## NiCuP (space group F-43m)
DFT (r2SCAN) results
spectral position of the reflectivity minimum: 460 nm
reflectance at the dip: 30 %

## rhodium sesquisulfide (space group Pbcn)
hybrid DFT (HSE06) results
calculated minimum direct band gap: 1.15 eV
calculated band gap including spin-orbit coupling: 1.14 eV
experiment: band gap 0.8 eV (orthorhombic, thermal gap), band gap 0.8 eV (300 K, thermal activation)

## C$_{8}$H$_{5}$F$_{6}$NO$_{4}$S$_{2}$ (space group Fdd2)
r2SCAN with spin–orbit coupling results
valence-band spin splitting Δ$_{v}$: 0.00 meV
spin-orbit-induced spin splitting in the conduction band: 1 meV

## Rb$_{3}$U$_{2}$NpS$_{6}$ (space group C2/m)
hybrid DFT (HSE06) results
calculated minimum direct band gap: 0.60 eV

## AgBi$_{2}$GeTe$_{4}$ (space group P2/m)
r2SCAN+rVV10 results
lightness in the CIE L*a*b* color space: 89
a* value: -1
CIELAB yellow-blue coordinate b*: -3
CIELAB chroma: 3

## Y2CoGeO6 (space group P21/c)
r2SCAN+U results
formation energy relative to the convex hull: 0.0 meV/atom
calculated density: 6.08 g/cm³

## Cs$_{2}$Sr$_{2}$BiSb (space group P4mm)
r2SCAN+rVV10 shifted to the HSE06 gap results
calculated absorption onset energy minus bandgap: 0.45 eV
energy at which direct absorption first reaches 10 per micrometre: 2.29 eV
α at 589 nm (direct transitions only): 1.8 per μm
η$_{max}$ of an ideal 0.5 μm thick solar cell (direct transitions only): 17.6 %

## Sr2CuSi3 (space group Fmmm)
DFT (r2SCAN) results
unscreened Drude plasma frequency ħω_p: 1.71 eV
unscreened plasma energy (minimum over polarisation directions): 1.28 eV
lowest plasmon frequency: 13.12 eV
solar absorptance at zero transmittance: 60 %
visible transmittance T$_{vis}$ at a film thickness of 10 nm: 34 %
width of the hyperbolic region: 0.00 eV

## Rb$_{2}$HgAuCl$_{6}$ (space group C2/m)
r2SCAN+rVV10 results
electron m* (∥ b): 1.1 mₑ
m$_{e}$* (21° from c*): 5.0 mₑ
electron m* at 2° relative to [10$\bar{1}$]: 23 mₑ

## Bi3Mg2Sb3O14 (space group R-3m)
DFT (r2SCAN) results
hole eff. mass (ab plane): 4.1 mₑ
c-axis hole mass m$_{h}$,c: 5.8 mₑ

## KNa$_{2}$Zn$_{2}$F$_{7}$ (space group I4/mmm)
r2SCAN with spin–orbit coupling results
valence-band spin splitting Δ$_{v}$: 0.00 meV
valence-band spin-splitting constant: 0.00 eV Å
spin-orbit-induced spin splitting in the conduction band: 0.00 meV
spin-splitting parameter α of the conduction band: 0.00 eV Å

## GaMo$_{4}$Te$_{4}$S$_{4}$ (space group F$\bar{4}$3m)
DFT (r2SCAN) results
calculated density: 5.99 g/cm³